At the r2SCAN+D3(BJ) level, Zr$_{4}$S$_{2}$Se$_{5}$Te [P3m1, no. 156] shows a mean atomic volume of 25.4 Å³/atom.
At the PBEsol level, Zn2V3MnO8 [R-3m] (-1.5% biaxial strain in the (0001) plane) shows a lattice parameter a of 5.735 Å, a c lattice constant of 15.06 Å, a theoretical density of 5.418 g/cm³, an average nearest-neighbor distance ⟨d$_{NN}$⟩ of 1.959 Å, a minimum first-shell distance around V of 1.990 Å and a longest V–neighbour distance in the first coordination sphere of 1.998 Å.
According to GLLB-SC, CaSn$_{2}$Te$_{3}$ [Immm, no. 71] has a calculated smallest valence-to-conduction band gap at the same k-point of 1.180 eV.
According to rev-vdW-DF2, BiSeI [P21/m] (-0.5% biaxial strain in the (100) plane) has a mean atomic volume of 35.5 Å³/atom. Experimentally, unstrained BiSeI (Pnma) has a volume of 32.34 Å³/atom (293 K, diffraction).
At the SevenNet-0 (machine-learned potential) level, HfZr3Sb2As2 [P3m1] shows a mean atomic volume of 22.4 Å³/atom.
According to HSE06, SbSO [I4/mmm, no. 139] (lattice parameters set to BiSO values) has a calculated band gap of 0.48 eV.
At the WC level, MgZnSe2 [P3m1] shows a calculated smallest valence-to-conduction band gap at the same k-point of 1.535 eV.
According to HSE06, Ga$_{6}$AlP$_{3}$As$_{4}$ [Imm2, no. 44] has a calculated band gap of 2.06 eV.
According to r²SCAN, HgMg2S2Se [R3m] has an electron effective mass of 0.16 m₀.
At the PBEsol level, Pb$_{2}$Si$_{2}$CGe$_{3}$ [Cmm2, no. 35] shows a ΔE$_{f}$ of 0.44 eV atom⁻¹.
At the r²SCAN level, infinite-layer SrCuO2 [P4/mmm] (-2.4% biaxial strain in the (100) plane) shows a mean atomic volume of 12.7 Å³/atom.
At the PBEsol level, NaSbF6 [Fm-3m] shows a ΔE$_{f}$ of -2.54 eV atom⁻¹. Experiment gives NaSbF6 (Fm-3m) a formation enthalpy of -2060 kJ/mol (298 K).
At the HSE06 level, BaSrPb$_{2}$S$_{4}$ [P2/m, no. 10] shows a calculated band gap of 2.44 eV.
According to MACE-MPA-0 (machine-learned potential), TiWN$_{2}$ [P3m1, no. 156] (+1.6% [1$\bar{1}$00] uniaxial strain) (remark: doubtful: it relaxed to a cell whose proportions differ from the given one's by over 8%) has a strain energy of -1.462 meV per atom and an axial stress under uniaxial loading (tensile positive) of -1.261 GPa.
At the PET-MAD-S 1.6 (machine-learned potential) level, Nb$_{4}$GaC$_{2}$ [R$\bar{3}$m, no. 166] shows a lowest zone-center optical phonon frequency (negative if imaginary) of 57.40 1/cm.
At the rev-vdW-DF2 level, Cr$_{2}$Se$_{2}$ClI [Pmm2, no. 25] (biaxially strained by +3% in the (001) plane) shows a calculated band gap of 0.00 eV.
At the EV93 level, InGaAl4Sb4P2 [Cm] shows an electron effective mass of 0.14 m₀.
At the r²SCAN level, W2Ir3Ni3 [P-6m2] shows an electronic density of states near the Fermi level (within about 0.2 eV) of 0.737 states/eV per atom.
According to PBEsol, high-temperature tetragonal La$_{2}$NiO$_{4}$ has a magnetization M of 0.00 μB/atom.
At the vdW-DF-cx level, PdCrS$_{4}$ [P2/m, no. 10] shows a mean atomic volume of 16.8 Å³/atom.
At the r²SCAN level, RuCu3Al3 [R3m] (+2% uniaxial strain along [11-20], other dimensions held) shows an average nearest-neighbor distance ⟨d$_{NN}$⟩ of 2.563 Å, a minimum first-shell distance around Ru of 2.565 Å and a longest Ru–neighbour distance in the first coordination sphere of 2.816 Å.
According to PBEsol, NpSn3 [Pm-3m] (+1.5% biaxial strain in the (001) plane) has a magnetization M of 0.00 μB/atom.
According to HSE06, AlN [Fm$\bar{3}$m, no. 225] (uniaxial ε_[110] = -3%, ε$_{⊥}$ = 0) has a calculated smallest valence-to-conduction band gap at the same k-point of 7.620 eV, a m$_{h}$* (harmonic average over directions) of 0.597 m₀, a strain energy of 16.47 meV per atom and an axial stress under uniaxial loading (tensile positive) of -21.99 GPa. In the lab, AlN (F-43m) shows a smallest direct gap of 5.93 eV (film, spectroscopic ellipsometry).
According to HSE06, La$_{4}$Ti$_{3}$O$_{12}$ [R$\bar{3}$, no. 148] (biaxially strained by -0.8% in the (0001) plane) has a calculated band gap of 4.61 eV. Measurements on unstrained La4Ti3O12 (R-3) find a band gap of 3.95 eV (powder, diffuse reflectance onset).